Within DFT-r2SCAN, a neutral bromine vacancy in AsBr2KSn2 (P-6m2, No. 187) (24-atom cell, from the pure elements) (remark: doubtful: it includes the strain energy of another functional's geometry) is found to have a formation energy E_f of 2.30 eV.

A 2D slab of 1T-Se2Sn (2 layers) was studied in DFT (LDA), where its cleaving energy equals 0.30 J m-2.

Within DFT-PBE, the (100) NRuW surface (P4/nmm, No. 129) (5.7 Å film) is found to have a mean nearest-neighbour (NN) spacing of 2.216 Å, a geometric slab thickness excluding atomic radii of 5.223 Å and a shortest interatomic contact of 1.995 Å.

Within DFT-PBE, the (11-20) SSeTeZn3 surface (P3m1, No. 156) (6.1 Å film) is found to have a calculated band gap of 1.91 eV.

The (100) surface of SnPtTe4 (C2/m) (5.5 Å film) was studied in DFT-r2SCAN (remark: doubtful: it includes the strain energy of another functional's geometry), where its E_surf equals 0.01 J m-2.

A (001)-oriented film of C2La (about 13 Å thick, with I for the outermost C) was studied in DFT-PBE, where its work function Φ equals 2.78 eV.

the (110) InTe surface (C2/m, No. 12) (12.4 Å film) was studied in DFT-PBEsol, where its ionization potential (IP) equals 5.17 eV.

Substitutional arsenic on the sulfur site in sphalerite (SZn) (1 in 16) was studied in DFT-PBE, where its calculated widest band gap in the vicinity of the Fermi level equals 1.659 eV and its calculated highest occupied to lowest unoccupied eigenvalue gap equals 0.000 eV. Experimentally, undoped SZn (β, F-43m) has a band gap of 3.6 eV (0 K).

Within PET-OMAD-S (machine-learned potential), a neutral carbon vacancy (site 2 of 3) in C3HfN3Ti5 (Pm, No. 6) (24-atom cell, from the pure elements) is found to have a formation energy E_f of 1.50 eV.

A sheet of graphite (C) (P63/mmc) (3 layers) was studied in rev-vdW-DF2 (remark: doubtful), where its cleaving energy equals 0.40 J m-2.

fcc Au was studied in DFT-r2SCAN, where its electronic DOS in a window of about ±0.4 eV centered on the Fermi energy equals 0.304 states/eV per atom, its Hill shear modulus equals 18.24 GPa, its Young's modulus (Voigt–Reuss–Hill average) equals 52.64 GPa, its elastic stiffness constant C11 equals 168.1 GPa, its elastic stiffness constant C12 equals 146.5 GPa and its elastic stiffness constant C44 equals 25.95 GPa. In the lab, it shows a shear modulus of 27.6 GPa, a Young's modulus of 82.7 GPa (fcc), a C11 of 186 GPa (fcc), a C12 of 163.8 GPa (fcc, single crystal, 298 K) and a C44 of 42 GPa (fcc, 298 K).

Within PBE+D3(BJ), substitutional antimony on the selenium site (site 7 of 7) in Nb2SSe7W2 (Pm, No. 6) (14.3% Sb) is found to have an electronic DOS in a window of about ±0.4 eV centered on the Fermi energy of 0.356 states/eV per atom.

Within DFT-HSE06, a neutral tungsten vacancy (next to 3 S and 3 Se) in ordered WS0.5Se1.5 (Pmn2_1, No. 31) (24-atom cell) is found to have a calculated widest band gap in the vicinity of the Fermi level of 0.314 eV and a calculated highest occupied to lowest unoccupied eigenvalue gap of 0.314 eV.

Within DFT (LDA), the (100) AsNiRh surface (P4/nmm, No. 129) (3.6 Å film) (remark: doubtful: it includes the strain energy of another functional's geometry) is found to have an E_surf of 1.97 J m-2.

the (010) AlRu3 surface (Immm, No. 71) (4.3 Å film) was studied in DFT-PBEsol, where its work function Φ equals 4.80 eV.

the (11-20) BrCo2P surface (P-6m2, No. 187) (4.8 Å film) was studied in DFT (LDA), where its electronic DOS in a window of about ±0.2 eV centered on the Fermi energy equals 0.802 states/eV per atom, its spin polarization around the Fermi energy equals -43.91 % and its maximum spin magnetic moment on a single atom equals 1.002 μ_B.